DFT results

1. orthorhombic CaPtGe(1 0 1) surface [Pnma, No. 62]: r2SCAN meta-GGA WF 2.87 eV
2. monoclinic Pt2Ge5(3 0 -1) surface [C2/c, No. 15]: DFT-LDA WF 4.69 eV
3. monoclinic Y6CN2(4 0 -1) surface [C2/m, No. 12]: r2SCAN+rVV10 WF 3.14 eV
4. Pd6Ag5Sn [P2/m], (001) surface: RPBE WF 4.42 eV
5. hexagonal CaHg2(11-22) surface [P6/mmm, No. 191]: r2SCAN+rVV10 WF 3.36 eV
6. rhombohedral Fe6Ga(10-17) surface [R-3m, No. 166]: r2SCAN meta-GGA WF 4.74 eV
7. Ti2Ni2In [P42/mnm], (100) surface, no spin: r2SCAN meta-GGA WF 3.85 eV
8. bcc tantalum(1 1 0) surface: r2SCAN+rVV10 WF 4.95 eV [lab value: work function = 4.8 eV (bcc, (110) face)]
9. face-centered cubic terbium(1 0 0) surface: r2SCAN meta-GGA WF 2.67 eV [lab value: Tb (P63/mmc): work function = 3 eV (photoemission)]
10. orthorhombic V2Ru3Si(0 2 1) surface [Cmmm, No. 65]: r2SCAN meta-GGA WF 4.28 eV
11. tetragonal Hf5TaGe4(2 0 1) surface [P4/m, No. 83]: r2SCAN meta-GGA WF 4.31 eV
12. tetragonal SmNbSi(0 0 1) surface [P4/nmm, No. 129]: r2SCAN meta-GGA WF 2.33 eV
13. orthorhombic Sr2NiGe3(0 1 0) surface [Fmmm, No. 69], spin-restricted: DFT (PBEsol) WF 1.90 eV
14. hexagonal WRu3(10-10) surface [P6_3/mmc, No. 194]: r2SCAN meta-GGA WF 4.76 eV
15. Sc4Si2N [I4/mmm], (001) surface: r2SCAN meta-GGA WF 3.21 eV
16. Sr2Te [R-3m], (0001) surface: r2SCAN+rVV10 WF 3.47 eV
17. triclinic Ti4Ta2Nb5(0 1 -4) surface [P-1, No. 2]: r2SCAN meta-GGA WF 4.45 eV
18. hexagonal BaPd3Cu2(10-10) surface [P6/mmm, No. 191]: DFT (PBEsol) WF 2.72 eV
19. triclinic Zr13Zn2(2 1 2) surface [P-1, No. 2]: r2SCAN meta-GGA WF 3.77 eV
20. Ca5Bi3O [P63/mcm], (0001) surface: r2SCAN meta-GGA WF 3.22 eV
21. tetragonal ErMo2Al4(1 1 2) surface [I4/mmm, No. 139]: r2SCAN meta-GGA WF 4.12 eV
22. inverse perovskite Ca3TlN(1 1 0) surface: DFT (PBEsol) WF 2.54 eV
23. tetragonal Cu5S4(1 0 1) surface [I-42m, No. 121]: r2SCAN meta-GGA WF 5.96 eV
24. orthorhombic Ni8ZnSi2(1 1 0) surface [Immm, No. 71], spin-restricted: r2SCAN meta-GGA WF 4.47 eV
25. K2NiF4-type distrontium ruthenate(1 0 0) surface: r2SCAN meta-GGA WF 3.14 eV
26. hexagonal Hf5Ga3(10-12) surface [P6_3/mcm, No. 193]: r2SCAN meta-GGA WF 4.16 eV
27. MgCu2-type YNi2(3 1 1) surface, spin-restricted: r2SCAN meta-GGA WF 3.44 eV
28. orthorhombic Rh2ZnB(1 3 0) surface [Cmcm, No. 63]: r2SCAN meta-GGA WF 5.05 eV
29. Nb3N2 [C2/m], (10-1) surface: r2SCAN meta-GGA WF 3.37 eV
30. FeAl2O4 [Fd-3m], (100) surface: r2SCAN meta-GGA WF 3.84 eV
31. orthorhombic BaPd3Ag2(1 1 0) surface [Cmmm, No. 65]: r2SCAN meta-GGA WF 2.72 eV
32. orthorhombic zirconium pentatelluride (ZrTe5) [Cmcm, No. 63], (0 1 0) facet: r2SCAN+rVV10 WF 4.43 eV